crystal & space group & case & theory & result & experiment \\
\hline
triple perovskite Ba3NiNb2O9 & - & (01-12) facet & DFT-r2SCAN & energy of adsorption of H2O at a metal or metalloid ion site -0.97 eV; energy of adsorption of CO at a metal or metalloid ion site -0.27 eV; cation-site adsorption energy of CO relative to that of H2O 0.70 eV & - \\
CaPt & Cmcm & (010) facet & RPBE & RPBE adsorption energy of H -0.66 eV; CH3 adsorption energy (RPBE) 0.51 eV; RPBE adsorption energy of H relative to that of CH3 -1.17 eV & - \\
Au3Sb(NO2)4(NO3)16 & P-1 & - & HSE06+D3 & cell volume per atom 13.3 Å³/atom & - \\
PbMg14FeSi8O32 & P-1 & - & r2SCAN+U & crystallographic density Dx 3.71 g/cm³; energy above the convex hull of competing phases 43 meV per atom & - \\
rocksalt ZnO & Fm-3m & - & DFT-HSE06 & net magnetization 0.00 μ_B/atom & ZnO (P63mc): saturation moment per atom = 0.0045 μB (298 K, defect-induced, 480 nm sputtered oxygen-tuned film; thicker films diamagnetic, SQUID magnetometry) \\
RuAsTe & P21/c & point defect V_As (q = 0) & r2SCAN+rVV10 & net moment change per monovacancy (ΔM_vac) 1 μ_B & - \\
NaBa17Ca9O27 & Cm & - & PBE0 & crystallographic density Dx 5.28 g/cm³; energy above the convex hull of competing phases 109 meV per atom & - \\
KSbO3 & R-3 & (0001) facet & DFT-r2SCAN & ionization energy (IE) calculated with a semilocal XC functional 4.16 eV; electron affinity (semilocal DFT) 0.57 eV & - \\
Sr3MgZr4(AsO4)8 & Cm & - & DFT-PBEsol & crystallographic density Dx 4.20 g/cm³; energy above the convex hull of competing phases 77 meV per atom & - \\
BeZnSn2As4 & I-4 & (121) facet & r2SCAN+rVV10 & surface energy σ 0.92 J/m^2 & - \\
PbTeO4 & Pbcn & - & DFT-HSE06 & computed energy band gap 3.34 eV & - \\
Ba3GeO5 & I4/mcm & - & DFT-HSE06 & computed energy band gap 4.60 eV & - \\
Mn2VO5 & C2/c & - & r2SCAN+rVV10 & computed energy band gap 0.36 eV & - \\
Hf2ZrN2 & R-3m & - & DFT-r2SCAN & compression modulus 217 GPa & - \\
MgHgSeS & R3m & interstitial Zn & r2SCAN+rVV10 & change in total magnetization of the cell upon insertion of one Zn atom 0.00 μ_B & - \\
Na4AlZrSi2O8(PO4) & Cc & - & DFT-r2SCAN & computed energy band gap 4.98 eV & - \\
hexagonal K2GeF6 & P63mc & - & DFT-r2SCAN & G 15 GPa; modulus of elasticity in tension 39 GPa & - \\
WN2 & P6422 & - & DFT-r2SCAN & cell volume per atom 20.7 Å³/atom & WN2 (R-3m): volume = 13.18 Å³/atom (diffraction) \\
Y4HfN5 & I4/m & (310) surface & r2SCAN+rVV10 & surface energy σ 1.46 J/m^2 & - \\
Hf3Ti2Ge3 & P63/mcm & - & DFT-PBEsol & compression modulus 146 GPa & - \\
SnPOF7 & Pbca & - & r2SCAN+rVV10 & net magnetization 0.00 μ_B/atom & - \\
Ca5Ga6O14 & Cmc21 & - & DFT-r2SCAN & crystallographic density Dx 4.13 g/cm³; energy above the convex hull of competing phases 2 meV per atom; cohesive energy per atom 5.28 eV/atom & - \\
MoFeSi & Pnma & - & DFT-r2SCAN & computed energy band gap 0.00 eV & - \\
NiSn7Ge16O48 & C2 & - & DFT-HSE06 & computed energy band gap 2.52 eV & - \\
Nb5Se2S2 & C2/m & - & DFT-r2SCAN & compression modulus 130 GPa & - \\
W3I7 & P21/c & - & DFT-r2SCAN & net magnetization 0.00 μ_B/atom & - \\
Zn8Ta7O24(PO4) & Cm & - & r2SCANh & computed energy band gap 5.08 eV & - \\
AgHf23N12 & Pmm2 & - & DFT-PBEsol & cell volume per atom 15.1 Å³/atom & - \\
wurtzite InP & P63mc & - & r2SCAN+rVV10 & electron DOS mass 0.09 m_e; m*_DOS,h 1.10 m_e; minimum CB to CB+1 separation ΔE_min around the CBM 0.34 eV; lightest principal electron mass 0.08 m_e; largest principal value of the conduction-band effective mass tensor 0.10 m_e; abs(Ec↑ − Ec↓) 0.00 eV & InP (P63mc): electron mass = 0.078 m_e (nanostructure, along c, magneto-photoluminescence up to 29 T) \\
VO2 & C2 & (010) facet & DFT-r2SCAN & vacuum work function 4.97 eV & VO2 (P21/c): work function = 4.81 eV \\
LiCu23Ta8Se32 & P-42m & - & r2SCANh & computed energy band gap 2.40 eV & - \\
wolframite-type MnMoO4 & - & - & HSE06 (on a learned potential's structures, which DFT didn't relax again where its forces were small, with any size correction from that potential's own relaxations, and in HSE06's lattice) & HSE06 diffusion barrier for interstitial copper along the most favourable path 0.284 eV & - \\